Calculated properties

cubic perovskite HgCsF₃ by GGA-PBEsol => volume per atom 19 Å3/atom; vs observed: volume 19.09 Å³/atom (diffraction)
LaLuO3 in C2/m, +2% uniaxial strain along [100] by MACE-MPA-0+D3(BJ) (machine-learned potential) => volume per atom 15 Å3/atom
ZrO₂ in P4₂/nmc, -4.5% biaxial strain in the (100) plane by rigid-ion Morse (force field) (remark: doubtful) => volume per atom 10 Å3/atom; vs observed: unstrained ZrO2 (P42/nmc): volume 11.16 Å³/atom (diffraction)
Sn₂CuAu in P3̄m1, +0.8% biaxial strain in the (0001) plane by PET-MAD-S 1.6 (machine-learned potential) => volume per atom 21 Å3/atom
ordered Mg₀.₂₅Zn₀.₇₅O in Cm by SevenNet-l3i5 (machine-learned potential) => volume per atom 12 Å3/atom
MnCdSe₂ in Pm, +1% biaxial strain in the (100) plane by DFT-LDA => volume per atom 25 Å3/atom
LiAlNi4Se8 in F-43m by revPBE => volume per atom 20 Å3/atom
WO₃ in Cmcm, -3% uniaxial strain along [100] by GGA-PBE => volume per atom 14 Å3/atom; vs observed: unstrained WO3 (P21/c): volume 13.24 Å³/atom (diffraction)
CoAgNi in P3m1, -0.75% uniaxial strain along [0001] by vdW-DF (remark: doubtful) => volume per atom 14 Å3/atom
Bi₂MnCr in Pnnm by SevenNet-l3i5 (machine-learned potential) => volume per atom 23 Å3/atom
β-Si₃N₄, at 10 GPa by MACE-MPA-0 (machine-learned potential) => volume per atom 10 Å3/atom; vs observed: Si3N4 (P63/m) at ambient pressure: volume 10.39 Å³/atom (150 K, diffraction)
ordered Mg₀.₅Zn₀.₅O in R3̄m, -2.4% biaxial strain in the (0001) plane by GGA-PBE => volume per atom 10 Å3/atom
Sc2GaBiO6 in Cm by DFT-LDA => volume per atom 11 Å3/atom
Sn₂Si₃CGe₄ in Imm2, +1% biaxial strain in the (001) plane by vdW-DF => volume per atom 24 Å3/atom
Mo3Mn3Pt2 in P-6m2, +1.6% uniaxial strain along [1-100] by GGA-PBEsol => volume per atom 14 Å3/atom
Mo₂W₃Ta in Amm2 by r2SCAN meta-GGA => volume per atom 16 Å3/atom
MnFe2Ni3 in P2/m by PET-OMat-S (machine-learned potential) => volume per atom 11 Å3/atom
VWN₂ in P6₃/mmc by GGA-PBE => volume per atom 9 Å3/atom
CuO in Fm3̄m by rSCAN => volume per atom 9 Å3/atom; vs observed: CuO (C2/c): volume 10.13 Å³/atom (diffraction)
Mg₂SrF₆ in P3̄m1 by GGA-PBEsol => volume per atom 12 Å3/atom
ordered Hf₀.₅Ti₀.₅Si₂ in Amm2, +1% uniaxial strain along [100] by GGA-PBEsol => volume per atom 15 Å3/atom
VFeCa₂O₆ in P4/mmm by GGA-PBEsol => volume per atom 10 Å3/atom
Y₂O₃ in R3̄c, +1.5% biaxial strain in the (0001) plane by GGA-PBE => volume per atom 15 Å3/atom; vs observed: unstrained Y2O3 (Ia-3): volume 14.87 Å³/atom (diffraction)
CuNaB₂Te₄ in I422, at 2 GPa by PET-MAD-S 1.6 (machine-learned potential) => volume per atom 21 Å3/atom
CdI2-type PtSe₂ by PBE+D3(BJ) => volume per atom 20 Å3/atom; vs observed: volume 20.18 Å³/atom (diffraction)
ordered Sc₀.₅Al₀.₅N in P4/mmm by GGA-PBE => volume per atom 10 Å3/atom
PbFe2TiO6 in R3, +0.5% biaxial strain in the (0001) plane by SevenNet-l3i5 (machine-learned potential) => volume per atom 12 Å3/atom
BiCdO₂Cl in P2₁/m, +1% uniaxial strain along [001] by MACE-MPA-0+D3(BJ) (machine-learned potential) => volume per atom 19 Å3/atom; vs observed: unstrained BiCdO2Cl (P21/m): volume 18.65 Å³/atom (293 K, diffraction)
vacancy-ordered double perovskite TiRb₂Cl₆ in Fm3̄m by DFT-LDA => volume per atom 24 Å3/atom; vs observed: volume 27.13 Å³/atom (diffraction)
wurtzite InSb in P63mc, -1% biaxial strain in the (0001) plane by r2SCAN meta-GGA => volume per atom 35 Å3/atom; vs observed: unstrained InSb (F-43m): volume 33.85 Å³/atom (diffraction)
Cd₄SSeTe₂ in Cm by Stillinger-Weber (force field) => volume per atom 30 Å3/atom
body-centered cubic Mo, +2.4% uniaxial strain along [111] by EAM (force field) => volume per atom 16 Å3/atom; vs observed: unstrained Mo (Im-3m): volume 15.58 Å³/atom (diffraction)